Relaxed structures from a DFT study of interstitial Fe in Bi2Te3 (R-3m)

They can include metastable forms and reference structures, such as a clean host or a free molecule. Learned potentials proposed many of the starting structures, and made any amorphous part.

A periodic cell (Bi20FeTe30, charge +2, atomic moments summing to 3.7 μB), relaxed in r2SCAN+rVV10:
51
Lattice="-10.9873 3.8061 0 -2.1975 6.3435 -10.4599 -2.1975 -8.8809 -10.4599" pbc="T T T"
Bi -13.171 -0.003 -18.887
Bi -8.762 -0.003 -18.836
Te -13.209 2.525 -17.155
Te -10.994 -1.267 -17.101
Te -6.607 -1.297 -17.097
Te -13.17 -2.496 -14.301
Te -8.79 -2.458 -14.297
Te -4.371 -2.442 -14.293
Te -10.983 1.327 -14.321
Te -13.143 5.133 -14.298
Te -6.579 1.433 -14.218
Te -8.663 5.094 -14.23
Bi -6.591 -3.748 -12.58
Bi -13.212 0.019 -12.591
Bi -10.976 3.8 -12.584
Bi -10.994 -3.762 -12.516
Bi -8.866 0.026 -12.547
Bi -4.333 0.043 -12.494
Bi -13.126 7.579 -12.516
Bi -6.567 3.862 -12.285
Te -8.776 -5.059 -10.496
Te -4.403 -5.1 -10.537
Te -10.995 -1.237 -10.464
Te -6.621 -1.227 -10.522
Te -13.161 2.57 -10.527
Te -10.973 6.354 -10.477
Te -2.204 -8.855 -10.448
Te -8.807 2.546 -10.414
Te -4.359 2.537 -10.418
Te -6.58 6.407 -10.406
Bi -4.414 -2.553 -8.656
Bi -2.239 -6.438 -8.473
Bi -8.843 -2.463 -8.427
Bi -10.992 1.316 -8.355
Bi -6.646 1.266 -8.445
Bi -2.116 1.284 -8.395
Bi -4.39 5.058 -8.364
Bi -8.754 5.095 -8.349
Te -6.561 -3.755 -6.69
Te -2.318 -3.784 -6.711
Te -4.401 -0.126 -6.725
Te -8.826 -0.019 -6.644
Te -10.986 3.79 -6.62
Te -6.607 3.752 -6.646
Te -2.193 3.769 -6.647
Fe -4.396 -2.523 -5.238
Te -2.224 -1.28 -3.793
Te -8.758 2.591 -3.788
Te -4.375 2.606 -3.849
Bi -2.22 1.313 -2.107
Bi -6.544 1.405 -2.009

A periodic cell (Bi20FeTe30, charge +4, atomic moments summing to 2.4 μB), relaxed in r2SCAN+rVV10 with forces of up to 0.17 eV/Å left:
51
Lattice="-10.9873 3.8061 0 -2.1975 6.3435 -10.4599 -2.1975 -8.8809 -10.4599" pbc="T T T"
Te -4.406 -2.524 -20.875
Bi -13.158 -0.025 -18.861
Bi -8.752 -0.031 -18.818
Te -13.203 2.525 -17.155
Te -10.977 -1.272 -17.069
Te -6.593 -1.3 -17.087
Te -13.189 -2.535 -14.318
Te -8.803 -2.482 -14.307
Te -4.386 -2.462 -14.319
Te -10.995 1.299 -14.349
Te -8.619 5.023 -14.276
Te -13.142 5.097 -14.303
Te -6.577 1.425 -14.182
Bi -6.599 -3.754 -12.593
Bi -13.235 0.005 -12.63
Bi -8.89 -0.004 -12.569
Bi -10.974 3.758 -12.607
Bi -11.01 -3.78 -12.522
Bi -4.332 0.01 -12.496
Bi -13.115 7.515 -12.505
Bi -6.565 3.823 -12.251
Te -4.411 -5.133 -10.557
Te -8.774 -5.086 -10.509
Te -10.991 -1.253 -10.457
Te -6.622 -1.238 -10.529
Te -13.144 2.548 -10.546
Te -10.977 6.329 -10.467
Te -8.825 2.528 -10.38
Te -4.361 2.509 -10.397
Te -6.571 6.402 -10.369
Bi -4.416 -2.551 -8.675
Bi -2.233 -6.485 -8.494
Bi -8.851 -2.44 -8.421
Bi -6.65 1.258 -8.431
Bi -2.091 1.273 -8.36
Bi -10.995 1.319 -8.318
Bi -4.38 5.026 -8.332
Bi -8.731 5.071 -8.299
Te -6.535 -3.718 -6.67
Te -2.365 -3.75 -6.65
Te -4.403 -0.153 -6.744
Te -8.826 -0.021 -6.624
Te -6.593 3.729 -6.611
Te -2.179 3.748 -6.617
Te -10.971 3.781 -6.581
Fe -4.393 -2.537 -5.232
Te -2.247 -1.357 -3.795
Te -8.764 2.554 -3.771
Te -4.387 2.574 -3.837
Bi -2.229 1.301 -2.106
Bi -6.55 1.413 -1.972

A periodic cell (Bi20FeTe30, charge +4, atomic moments summing to 3.8 μB), relaxed in r2SCAN+rVV10:
51
Lattice="-10.9873 3.8061 0 -2.1975 6.3435 -10.4599 -2.1975 -8.8809 -10.4599" pbc="T T T"
Te -4.401 -2.524 -20.887
Bi -13.154 -0.014 -18.865
Bi -8.749 -0.027 -18.809
Te -13.194 2.514 -17.15
Te -10.976 -1.284 -17.085
Te -6.595 -1.317 -17.084
Te -13.187 -2.52 -14.301
Te -8.809 -2.485 -14.297
Te -4.404 -2.467 -14.309
Te -11.017 1.289 -14.33
Te -13.145 5.106 -14.291
Te -6.599 1.413 -14.22
Te -8.656 5.049 -14.239
Bi -6.613 -3.762 -12.578
Bi -13.259 0.017 -12.607
Bi -8.906 -0.003 -12.557
Bi -10.989 3.766 -12.582
Bi -11.012 -3.792 -12.519
Bi -4.349 0.022 -12.506
Bi -13.115 7.534 -12.485
Bi -6.559 3.841 -12.239
Te -8.777 -5.088 -10.498
Te -4.415 -5.116 -10.516
Te -6.623 -1.236 -10.518
Te -13.165 2.55 -10.532
Te -10.969 6.316 -10.476
Te -11 -1.241 -10.449
Te -8.803 2.528 -10.397
Te -4.357 2.512 -10.407
Te -6.565 6.384 -10.406
Bi -4.423 -2.567 -8.687
Bi -2.238 -6.467 -8.466
Bi -8.853 -2.458 -8.446
Bi -6.632 1.247 -8.421
Bi -2.076 1.273 -8.372
Bi -10.979 1.311 -8.345
Bi -4.366 5.031 -8.343
Bi -8.711 5.059 -8.318
Te -6.561 -3.763 -6.682
Te -2.327 -3.777 -6.688
Te -4.38 -0.141 -6.707
Te -8.825 -0.031 -6.638
Te -6.578 3.733 -6.618
Te -10.955 3.786 -6.596
Te -2.17 3.751 -6.627
Fe -4.394 -2.541 -5.235
Te -2.225 -1.31 -3.785
Te -8.77 2.564 -3.777
Te -4.386 2.59 -3.841
Bi -2.231 1.298 -2.116
Bi -6.545 1.393 -2

A periodic cell (Bi20FeTe30, atomic moments summing to 2.1 μB), relaxed in r2SCAN+rVV10 with forces of up to 0.25 eV/Å left:
51
Lattice="-10.9873 3.8061 0 -2.1975 6.3435 -10.4599 -2.1975 -8.8809 -10.4599" pbc="T T T"
Bi -13.184 -0.024 -18.883
Bi -8.791 0.014 -18.869
Te -13.221 2.496 -17.155
Te -10.998 -1.309 -17.146
Te -6.613 -1.301 -17.135
Te -8.781 -2.506 -14.295
Te -4.377 -2.478 -14.274
Te -13.154 -2.437 -14.262
Te -10.958 1.313 -14.277
Te -13.161 5.101 -14.291
Te -6.598 1.279 -14.244
Bi -13.156 7.592 -12.594
Bi -6.601 -3.784 -12.546
Bi -10.99 -3.736 -12.484
Bi -8.799 -0.034 -12.529
Bi -4.402 0.007 -12.49
Bi -13.178 0.056 -12.512
Bi -10.976 3.813 -12.532
Bi -6.65 3.77 -12.473
Te -2.203 -8.867 -10.466
Te -8.793 -5.06 -10.472
Te -4.398 -5.083 -10.512
Te -10.999 -1.263 -10.467
Te -6.559 -1.296 -10.456
Te -2.195 -1.243 -10.452
Te -4.399 2.549 -10.47
Te -10.988 6.343 -10.473
Te -6.58 6.346 -10.469
Te -8.82 2.507 -10.44
Bi -2.207 -6.45 -8.525
Bi -6.665 1.249 -8.493
Bi -8.746 5.096 -8.487
Bi -8.794 -2.526 -8.386
Bi -2.23 1.289 -8.39
Bi -4.411 5.054 -8.389
Bi -4.29 -2.568 -8.338
Bi -11.135 1.274 -8.26
Te -6.626 3.744 -6.703
Te -6.603 -3.836 -6.65
Te -8.82 -0.031 -6.641
Te -4.374 -0.003 -6.598
Te -2.218 3.793 -6.649
Te -2.259 -3.988 -6.463
Te -10.966 3.935 -6.5
Fe -2.024 -1.363 -6.444
Te -2.218 -1.279 -3.82
Te -6.572 -1.226 -3.802
Te -8.757 2.582 -3.806
Te -4.383 2.595 -3.822
Bi -6.598 1.292 -2.056
Bi -2.197 1.364 -2.077

A periodic cell (Bi20FeTe30, atomic moments summing to 3.6 μB), relaxed in r2SCAN+rVV10 with forces of up to 0.11 eV/Å left:
51
Lattice="-10.9873 3.8061 0 -2.1975 6.3435 -10.4599 -2.1975 -8.8809 -10.4599" pbc="T T T"
Te -4.396 -2.533 -20.911
Bi -13.174 -0.02 -18.895
Bi -8.768 0.004 -18.837
Te -10.994 -1.29 -17.123
Te -6.612 -1.3 -17.101
Te -13.214 2.507 -17.138
Te -13.176 -2.516 -14.262
Te -8.784 -2.478 -14.271
Te -4.373 -2.481 -14.278
Te -10.977 1.313 -14.294
Te -8.657 5.04 -14.266
Te -13.147 5.123 -14.281
Te -6.579 1.424 -14.196
Bi -6.588 -3.779 -12.553
Bi -13.199 0.006 -12.553
Bi -10.981 3.792 -12.565
Bi -10.994 -3.784 -12.488
Bi -8.838 0.01 -12.518
Bi -4.36 0.045 -12.517
Bi -13.165 7.614 -12.517
Bi -6.566 3.862 -12.304
Te -8.781 -5.076 -10.474
Te -4.407 -5.145 -10.537
Te -6.621 -1.245 -10.507
Te -13.161 2.546 -10.507
Te -10.975 6.354 -10.478
Te -10.993 -1.277 -10.445
Te -8.805 2.532 -10.421
Te -4.359 2.515 -10.419
Te -6.575 6.413 -10.389
Bi -4.412 -2.591 -8.622
Bi -2.222 -6.395 -8.404
Bi -8.804 -2.539 -8.411
Bi -6.623 1.223 -8.411
Bi -10.986 1.284 -8.362
Bi -2.143 1.261 -8.408
Bi -4.391 5.049 -8.372
Bi -8.768 5.07 -8.372
Te -2.32 -3.769 -6.661
Te -4.404 -0.155 -6.732
Te -6.604 3.747 -6.651
Te -2.199 3.745 -6.651
Te -6.52 -3.727 -6.611
Te -8.823 -0.047 -6.646
Te -10.99 3.764 -6.633
Fe -4.392 -2.534 -5.237
Te -2.264 -1.341 -3.858
Te -8.755 2.571 -3.786
Te -4.37 2.569 -3.825
Bi -6.563 1.321 -2.062
Bi -2.215 1.267 -2.087

A periodic cell (Bi20FeTe30, charge -2), relaxed in r2SCAN+rVV10 with forces of up to 0.13 eV/Å left:
51
Lattice="-10.9873 3.8061 0 -2.1975 6.3435 -10.4599 -2.1975 -8.8809 -10.4599" pbc="T T T"
Bi -13.214 -0.042 -18.897
Bi -8.765 0.053 -18.899
Te -10.998 -1.302 -17.167
Te -6.608 -1.29 -17.155
Te -13.219 2.51 -17.179
Te -13.154 -2.498 -14.297
Te -8.784 -2.508 -14.292
Te -4.402 -2.476 -14.317
Te -10.956 1.318 -14.309
Te -6.633 1.304 -14.278
Te -13.149 5.118 -14.294
Bi -13.191 0.05 -12.58
Bi -13.182 7.612 -12.583
Bi -6.586 -3.78 -12.537
Bi -10.992 -3.718 -12.47
Bi -8.795 -0.023 -12.522
Bi -4.403 0.028 -12.538
Bi -10.938 3.792 -12.518
Bi -6.617 3.76 -12.453
Te -2.235 -1.273 -10.59
Te -8.79 -5.056 -10.478
Te -4.381 -5.062 -10.539
Te -6.591 -1.265 -10.507
Te -11.01 -1.237 -10.504
Te -8.785 2.524 -10.477
Te -4.386 2.512 -10.482
Te -11.002 6.344 -10.506
Te -2.208 -8.84 -10.447
Te -6.583 6.328 -10.438
Bi -2.182 -6.324 -8.46
Bi -6.625 1.227 -8.452
Bi -8.807 5.091 -8.457
Bi -8.781 -2.483 -8.407
Bi -4.389 5.041 -8.394
Bi -4.174 -2.455 -8.269
Bi -2.177 1.039 -8.277
Bi -11.261 1.401 -8.219
Te -6.588 -3.815 -6.688
Te -8.844 -0.011 -6.663
Te -6.636 3.746 -6.715
Te -2.2 3.727 -6.674
Fe -2.122 -1.381 -6.459
Te -4.341 -0.055 -6.454
Te -10.963 3.784 -6.389
Te -2.246 -3.907 -6.307
Te -2.226 -1.248 -3.898
Te -6.562 -1.239 -3.81
Te -8.746 2.567 -3.784
Te -4.382 2.59 -3.815
Bi -2.199 1.324 -2.076
Bi -6.607 1.265 -2.045

A periodic cell (Bi20FeTe30, charge -2, atomic moments summing to 2.1 μB), relaxed in r2SCAN+rVV10 with forces of up to 0.21 eV/Å left:
51
Lattice="-10.9873 3.8061 0 -2.1975 6.3435 -10.4599 -2.1975 -8.8809 -10.4599" pbc="T T T"
Bi -13.192 -0.051 -18.859
Bi -8.768 0.055 -18.882
Te -6.602 -1.3 -17.16
Te -13.22 2.524 -17.178
Te -10.979 -1.295 -17.128
Te -4.416 -2.503 -14.352
Te -13.153 -2.538 -14.308
Te -8.782 -2.513 -14.293
Te -10.969 1.33 -14.302
Te -6.689 1.337 -14.291
Te -13.143 5.112 -14.327
Te -8.737 5.095 -14.224
Bi -4.411 -0.003 -12.603
Bi -13.204 0.081 -12.612
Bi -6.591 -3.789 -12.521
Bi -10.994 -3.718 -12.471
Bi -8.804 -0.025 -12.528
Bi -10.975 3.822 -12.543
Bi -13.141 7.574 -12.537
Bi -6.632 3.746 -12.41
Te -2.274 -1.296 -10.666
Te -8.788 -5.055 -10.48
Te -4.379 -5.047 -10.509
Te -6.574 -1.251 -10.508
Te -11.042 -1.211 -10.485
Te -4.341 2.47 -10.465
Te -10.977 6.32 -10.462
Te -8.85 2.526 -10.43
Te -6.582 6.318 -10.428
Bi -2.19 -6.431 -8.512
Bi -6.667 1.248 -8.493
Bi -8.794 -2.474 -8.423
Bi -4.373 4.996 -8.386
Bi -8.784 5.096 -8.417
Bi -4.165 -2.413 -8.28
Bi -2.102 1.008 -8.34
Bi -11.323 1.437 -8.233
Te -6.6 -3.786 -6.716
Te -8.824 0.003 -6.682
Te -6.6 3.717 -6.689
Te -2.182 3.738 -6.687
Te -4.432 0.084 -6.519
Te -2.233 -4.038 -6.421
Fe -2.119 -1.336 -6.447
Te -10.897 3.919 -6.273
Te -2.24 -1.278 -3.8
Te -8.741 2.567 -3.771
Te -4.372 2.596 -3.806
Bi -2.176 1.364 -2.064
Bi -6.598 1.266 -2.026
Te -10.98 3.793 -0.016

A periodic cell (Bi20FeTe30, charge -2, atomic moments summing to 3.5 μB), relaxed in r2SCAN+rVV10 with forces of up to 0.20 eV/Å left:
51
Lattice="-10.9873 3.8061 0 -2.1975 6.3435 -10.4599 -2.1975 -8.8809 -10.4599" pbc="T T T"
Bi -13.172 -0.02 -18.889
Bi -8.76 0.03 -18.859
Te -10.968 -1.287 -17.12
Te -6.595 -1.3 -17.117
Te -13.214 2.51 -17.131
Te -8.74 2.583 -16.882
Te -13.197 -2.515 -14.267
Te -8.775 -2.477 -14.275
Te -4.388 -2.485 -14.296
Te -10.999 1.329 -14.285
Te -6.575 1.403 -14.326
Te -13.174 5.145 -14.278
Bi -10.991 -3.783 -12.498
Bi -6.587 -3.783 -12.538
Bi -13.192 -0.001 -12.535
Bi -8.795 0.019 -12.522
Bi -4.391 0.053 -12.528
Bi -11.004 3.808 -12.533
Bi -6.558 3.915 -12.456
Bi -13.212 7.667 -12.528
Te -8.792 -5.085 -10.481
Te -4.411 -5.143 -10.518
Te -10.975 -1.282 -10.476
Te -6.607 -1.248 -10.479
Te -13.185 2.536 -10.466
Te -8.784 2.541 -10.461
Te -10.994 6.357 -10.451
Te -13.175 -5.065 -10.446
Te -4.37 2.516 -10.444
Te -6.574 6.414 -10.404
Bi -2.191 -6.368 -8.401
Bi -8.756 -2.597 -8.405
Bi -4.414 -2.639 -8.443
Bi -6.592 1.21 -8.4
Bi -10.967 1.266 -8.389
Bi -2.177 1.255 -8.407
Bi -8.778 5.076 -8.388
Bi -4.395 5.054 -8.385
Te -2.203 3.746 -6.653
Te -2.255 -3.782 -6.565
Te -8.796 -0.075 -6.648
Te -4.404 -0.102 -6.591
Te -10.972 3.746 -6.635
Te -6.594 3.751 -6.633
Fe -4.402 -2.526 -5.278
Te -2.262 -1.319 -4.039
Te -6.508 -1.311 -3.898
Te -8.757 2.566 -3.796
Te -4.385 2.574 -3.805
Bi -2.221 1.243 -2.065
Bi -6.594 1.289 -2.075

A periodic cell (Bi20FeTe30, charge -4), relaxed in r2SCAN+rVV10 with forces of up to 0.12 eV/Å left:
51
Lattice="-10.9873 3.8061 0 -2.1975 6.3435 -10.4599 -2.1975 -8.8809 -10.4599" pbc="T T T"
Bi -8.731 0.07 -18.852
Bi -13.221 -0.026 -18.844
Te -6.568 -1.329 -17.164
Te -13.216 2.535 -17.153
Te -10.979 -1.291 -17.123
Te -4.417 -2.556 -14.375
Te -13.175 -2.575 -14.285
Te -8.769 -2.501 -14.279
Te -10.975 1.32 -14.331
Te -6.636 1.377 -14.317
Te -13.19 5.185 -14.337
Bi -13.213 0.026 -12.616
Bi -4.404 0.043 -12.625
Bi -10.991 3.821 -12.578
Bi -6.566 -3.817 -12.54
Bi -10.982 -3.738 -12.457
Bi -8.788 0.009 -12.526
Bi -6.578 3.807 -12.453
Bi -13.202 7.73 -12.496
Te -2.28 -1.284 -10.689
Te -4.37 -5.093 -10.518
Te -6.603 -1.257 -10.549
Te -11.018 -1.234 -10.514
Te -4.365 2.47 -10.526
Te -8.804 2.557 -10.485
Te -11.004 6.346 -10.493
Te -2.198 -8.817 -10.399
Te -8.771 -5.072 -10.449
Te -6.581 6.331 -10.354
Bi -2.201 -6.308 -8.46
Bi -6.669 1.224 -8.499
Bi -8.778 -2.481 -8.412
Bi -4.369 4.97 -8.375
Bi -8.859 5.099 -8.399
Bi -4.133 -2.447 -8.29
Bi -2.141 0.93 -8.288
Bi -11.331 1.463 -8.25
Te -6.584 -3.738 -6.676
Te -8.855 -0.018 -6.686
Te -6.614 3.7 -6.695
Te -2.172 3.676 -6.645
Fe -2.171 -1.315 -6.523
Te -4.389 -0.014 -6.506
Te -10.886 3.714 -6.274
Te -2.179 -3.846 -6.249
Te -2.234 -1.242 -3.997
Te -6.569 -1.218 -3.804
Te -4.361 2.533 -3.785
Te -8.72 2.553 -3.77
Bi -2.194 1.238 -2.056
Bi -6.612 1.249 -2

A periodic cell (Bi20FeTe30, charge -3, atomic moments summing to 0.6 μB), relaxed in r2SCAN+rVV10 with forces of up to 0.36 eV/Å left:
51
Lattice="-10.9873 3.8061 0 -2.1975 6.3435 -10.4599 -2.1975 -8.8809 -10.4599" pbc="T T T"
Bi -13.217 -0.027 -18.871
Bi -8.742 0.069 -18.883
Te -10.984 -1.286 -17.151
Te -6.586 -1.304 -17.163
Te -13.224 2.54 -17.175
Te -4.41 -2.513 -14.361
Te -13.168 -2.544 -14.301
Te -8.781 -2.51 -14.287
Te -10.968 1.323 -14.318
Te -6.673 1.331 -14.289
Te -13.169 5.153 -14.322
Bi -4.403 0.018 -12.593
Bi -13.203 0.056 -12.606
Bi -10.971 3.814 -12.553
Bi -6.576 -3.799 -12.537
Bi -10.996 -3.733 -12.473
Bi -8.798 -0.017 -12.52
Bi -13.182 7.663 -12.522
Bi -6.623 3.762 -12.435
Te -2.269 -1.283 -10.649
Te -8.782 -5.059 -10.473
Te -4.371 -5.059 -10.526
Te -6.591 -1.259 -10.526
Te -11.03 -1.241 -10.506
Te -8.821 2.535 -10.463
Te -4.365 2.483 -10.491
Te -10.994 6.336 -10.48
Te -2.203 -8.835 -10.444
Te -6.573 6.337 -10.408
Bi -2.201 -6.313 -8.471
Bi -6.661 1.236 -8.488
Bi -8.783 -2.479 -8.413
Bi -4.367 5.01 -8.391
Bi -8.81 5.105 -8.428
Bi -4.159 -2.482 -8.29
Bi -2.151 0.989 -8.302
Bi -11.295 1.423 -8.232
Te -6.599 -3.78 -6.683
Te -8.835 -0.012 -6.673
Te -6.612 3.726 -6.706
Te -2.182 3.721 -6.665
Fe -2.129 -1.366 -6.475
Te -4.377 -0.003 -6.501
Te -10.878 3.772 -6.317
Te -2.212 -3.914 -6.236
Te -2.244 -1.275 -3.896
Te -6.561 -1.229 -3.802
Te -8.729 2.549 -3.775
Te -4.371 2.57 -3.805
Bi -2.188 1.303 -2.068
Bi -6.605 1.259 -2.022

A periodic cell (Bi20FeTe30, charge -3, atomic moments summing to 4.2 μB), relaxed in r2SCAN+rVV10 with forces of up to 0.13 eV/Å left:
51
Lattice="-10.9873 3.8061 0 -2.1975 6.3435 -10.4599 -2.1975 -8.8809 -10.4599" pbc="T T T"
Bi -13.207 -0.082 -18.876
Bi -8.734 0.073 -18.88
Te -6.568 -1.311 -17.156
Te -13.207 2.485 -17.189
Te -10.954 -1.288 -17.121
Te -4.419 -2.532 -14.373
Te -13.158 -2.583 -14.349
Te -8.765 -2.502 -14.268
Te -10.962 1.302 -14.332
Te -6.716 1.356 -14.329
Te -13.146 5.125 -14.318
Bi -13.202 0.029 -12.644
Bi -4.422 0.032 -12.625
Bi -10.992 3.823 -12.588
Bi -6.567 -3.807 -12.524
Bi -10.99 -3.743 -12.486
Bi -8.809 -0.001 -12.51
Bi -13.153 7.649 -12.488
Bi -6.639 3.757 -12.446
Te -2.288 -1.308 -10.753
Te -8.776 -5.065 -10.473
Te -4.352 -5.015 -10.485
Te -11.034 -1.239 -10.501
Te -6.563 -1.241 -10.505
Te -4.393 2.492 -10.527
Te -13.17 10.127 -10.457
Te -8.832 2.513 -10.418
Te -11.008 6.272 -10.441
Te -6.568 6.324 -10.411
Bi -2.2 -6.39 -8.452
Bi -6.642 1.195 -8.452
Bi -8.784 -2.499 -8.442
Bi -4.068 -2.432 -8.369
Bi -4.362 4.973 -8.385
Bi -8.782 5.086 -8.365
Bi -2.295 0.917 -8.329
Bi -11.323 1.41 -8.288
Te -6.552 -3.75 -6.752
Te -8.849 -0.013 -6.688
Te -6.586 3.716 -6.663
Te -2.179 3.695 -6.677
Fe -2.173 -1.207 -6.533
Te -2.181 -3.905 -6.331
Te -4.521 0.216 -6.303
Te -10.832 3.856 -6.258
Te -2.232 -1.251 -3.792
Te -6.571 -1.226 -3.816
Te -8.714 2.553 -3.764
Te -4.373 2.577 -3.8
Bi -6.6 1.24 -2.011
Bi -2.189 1.388 -2.022

A periodic cell (Bi20FeTe30, charge -1, atomic moments summing to 1.4 μB), relaxed in r2SCAN+rVV10 with forces of up to 0.16 eV/Å left:
51
Lattice="-10.9873 3.8061 0 -2.1975 6.3435 -10.4599 -2.1975 -8.8809 -10.4599" pbc="T T T"
Bi -13.191 -0.025 -18.886
Bi -8.784 0.024 -18.886
Te -13.222 2.51 -17.162
Te -10.995 -1.304 -17.149
Te -6.611 -1.297 -17.143
Te -13.156 -2.456 -14.277
Te -8.788 -2.508 -14.295
Te -4.396 -2.476 -14.308
Te -10.961 1.319 -14.287
Te -6.646 1.305 -14.276
Te -13.174 5.113 -14.31
Bi -13.161 7.577 -12.582
Bi -6.594 -3.78 -12.54
Bi -10.996 -3.727 -12.474
Bi -8.803 -0.032 -12.531
Bi -4.405 0.014 -12.527
Bi -13.197 0.074 -12.534
Bi -10.948 3.804 -12.521
Bi -6.646 3.757 -12.458
Te -2.211 -8.86 -10.464
Te -8.791 -5.052 -10.477
Te -4.396 -5.074 -10.519
Te -6.569 -1.279 -10.472
Te -11.015 -1.241 -10.481
Te -2.234 -1.237 -10.519
Te -8.82 2.519 -10.457
Te -4.387 2.524 -10.463
Te -10.979 6.349 -10.482
Te -6.582 6.336 -10.457
Bi -2.199 -6.428 -8.522
Bi -6.638 1.231 -8.453
Bi -8.76 5.083 -8.47
Bi -8.793 -2.494 -8.392
Bi -2.166 1.208 -8.358
Bi -4.406 5.039 -8.392
Bi -4.266 -2.557 -8.342
Bi -11.216 1.335 -8.228
Te -6.608 -3.826 -6.669
Te -6.618 3.739 -6.687
Te -2.207 3.785 -6.657
Te -8.822 -0.017 -6.627
Te -4.316 -0.064 -6.545
Te -2.275 -3.982 -6.403
Fe -2.003 -1.391 -6.431
Te -10.965 3.945 -6.403
Te -2.218 -1.282 -3.853
Te -6.563 -1.23 -3.808
Te -8.761 2.578 -3.798
Te -4.379 2.594 -3.829
Bi -6.594 1.286 -2.062
Bi -2.185 1.335 -2.098

A periodic cell (Bi20FeTe30, charge -1, atomic moments summing to 2.8 μB), relaxed in r2SCAN+rVV10 with forces of up to 0.13 eV/Å left:
51
Lattice="-10.9873 3.8061 0 -2.1975 6.3435 -10.4599 -2.1975 -8.8809 -10.4599" pbc="T T T"
Bi -13.178 -0.019 -18.878
Bi -8.771 0.031 -18.875
Te -10.979 -1.302 -17.156
Te -6.608 -1.318 -17.159
Te -13.226 2.501 -17.157
Te -13.16 -2.488 -14.277
Te -8.773 -2.524 -14.281
Te -4.38 -2.517 -14.29
Te -10.959 1.292 -14.265
Te -6.633 1.286 -14.25
Te -13.167 5.075 -14.323
Te -8.766 5.118 -14.256
Bi -11.001 3.826 -12.562
Bi -6.587 -3.79 -12.533
Bi -10.995 -3.736 -12.475
Bi -8.81 -0.043 -12.515
Bi -4.394 0.016 -12.544
Bi -13.184 0.056 -12.523
Bi -6.667 3.752 -12.452
Bi -13.163 7.651 -12.547
Te -8.794 -5.063 -10.469
Te -4.382 -5.076 -10.502
Te -11.022 -1.259 -10.455
Te -6.548 -1.292 -10.462
Te -2.224 -1.252 -10.514
Te -4.389 2.517 -10.488
Te -11.003 6.333 -10.469
Te -6.576 6.351 -10.466
Te -8.843 2.499 -10.441
Bi -2.215 -6.465 -8.497
Bi -6.666 1.234 -8.503
Bi -8.75 5.101 -8.484
Bi -8.797 -2.512 -8.396
Bi -2.223 1.23 -8.392
Bi -4.403 5.024 -8.407
Bi -4.235 -2.529 -8.308
Bi -11.192 1.313 -8.256
Te -6.598 -3.811 -6.663
Te -8.847 -0.005 -6.661
Te -6.626 3.744 -6.713
Te -2.211 3.785 -6.67
Te -4.388 0.044 -6.576
Te -2.226 -3.957 -6.441
Fe -1.995 -1.311 -6.421
Te -10.9 3.997 -6.439
Te -2.245 -1.294 -3.785
Te -8.756 2.585 -3.791
Te -4.38 2.581 -3.81
Bi -2.175 1.341 -2.077
Bi -6.602 1.292 -2.05
Te -10.991 3.775 -0.041

A periodic cell (Bi20FeTe30, charge -1, atomic moments summing to 4.2 μB), relaxed in r2SCAN+rVV10 with forces of up to 0.15 eV/Å left:
51
Lattice="-10.9873 3.8061 0 -2.1975 6.3435 -10.4599 -2.1975 -8.8809 -10.4599" pbc="T T T"
Te -15.36 1.26 -20.903
Bi -13.197 -0.071 -18.86
Bi -8.785 -0.004 -18.862
Te -10.969 -1.293 -17.104
Te -6.579 -1.321 -17.128
Te -13.227 2.488 -17.136
Te -13.147 -2.515 -14.283
Te -8.782 -2.502 -14.305
Te -4.398 -2.499 -14.312
Te -11.017 1.299 -14.316
Te -6.647 1.35 -14.29
Te -13.193 5.156 -14.309
Bi -6.595 -3.807 -12.561
Bi -13.232 0.042 -12.554
Bi -8.849 0.005 -12.561
Bi -4.436 0.056 -12.571
Bi -11.037 3.826 -12.602
Bi -10.964 -3.74 -12.462
Bi -6.638 3.776 -12.452
Bi -13.103 7.622 -12.46
Te -4.406 -5.095 -10.496
Te -6.635 -1.265 -10.516
Te -2.28 -1.278 -10.537
Te -11.035 -1.228 -10.474
Te -8.818 2.537 -10.471
Te -4.403 2.527 -10.507
Te -8.779 -5.085 -10.446
Te -10.972 6.283 -10.432
Te -6.547 6.316 -10.388
Bi -2.208 -6.436 -8.464
Bi -4.489 -2.62 -8.531
Bi -6.687 1.27 -8.505
Bi -8.863 -2.508 -8.426
Bi -2.2 1.086 -8.379
Bi -11.151 1.416 -8.353
Bi -4.349 4.993 -8.361
Bi -8.734 5.101 -8.366
Te -6.671 -3.822 -6.686
Te -4.422 -0.153 -6.671
Te -8.868 0.017 -6.702
Te -6.572 3.71 -6.663
Te -2.282 -3.729 -6.63
Te -2.183 3.686 -6.638
Fe -1.851 -1.072 -6.424
Te -10.664 3.979 -6.132
Te -2.154 -1.253 -3.772
Te -6.618 -1.223 -3.815
Te -4.372 2.544 -3.808
Te -8.69 2.551 -3.721
Bi -2.175 1.301 -2.088
Bi -6.567 1.237 -1.994
